Ba3Au2O6 (I4/mmm)
functional: PBEsol
bulk modulus: 103 GPa

CoAg2Ni (Pmm2), at 12 GPa
functional: PBE
density of states within about 0.2 eV of the Fermi level: 0.986 states/eV per atom
spin polarisation near the Fermi level: -65.40 %
largest spin moment on one atom: 1.705 μB

TiRuIrAl (P4mm), +3.6% isotropic strain within the (110) plane
functional: PBE
remark: without LO-TO splitting
highest zone-center phonon frequency: 365 cm⁻¹

HgIn2S4 (I-4), 2 GPa
functional: PBE+D3
computed band gap: 1.10 eV
measured: HgIn2S4 (spinel, Fd-3m) at ambient pressure: band gap 2.0 eV

LaAl2Ge2 (P-3m1)
functional: TPSS
volume: 22.5 Å³ per atom
measured: volume 22.43 Å³/atom (diffraction)

MnRuAs (P-62m), 6 GPa
functional: LDA
computed band gap: 0.00 eV

Pb2ZrTiO6 (P4/mmm)
functional: LDA
volume: 12.9 Å³ per atom

Ba3Al2ZrO8 (Cm), on the lattice of Ba3Al2TiO8
functional: PBEsol
hole mass (harmonic mean over directions): 2.842 m_e

In2VCS (P-6m2)
functional: LDA
remark: doubtful
formation energy: 0.20 eV per atom

MoReSe4, 2D sheet, -1.6% in-plane uniaxial strain perpendicular to the shortest lattice vector
functional: LDA
density of states within about 0.2 eV of the Fermi level: 0.489 states/eV per atom

In2Cu (Fm-3m), under uniaxial strain of -0.8% in the [001] direction
functional: LDA
volume: 19.8 Å³ per atom

CaPtCdSn (Amm2), -3% isotropic strain within the (010) plane
functional: PBE
remark: doubtful: the k-mesh, or the interpolation on it, may be too coarse
density of states within about 0.2 eV of the Fermi level: 0.315 states/eV per atom

Ga6P5As (P-4m2)
functional: revPBE
remark: doubtful
mean electron effective mass: 0.31 electron masses

Al3Ga3As4Bi2 (Cm)
functional: PET-OMAD-S+D3(BJ) (machine-learned potential)
bulk modulus: 60 GPa

Sc2InAlN4 (Pmmm), -0.75% isotropic strain within the (001) plane
functional: mBJ
computed band gap: 1.84 eV

MoSiC2 (P-4m2)
functional: vdW-DF-cx
density of states at the Fermi level: 0.668 states/eV per atom
mean Fermi velocity: 4.038 10⁵ m/s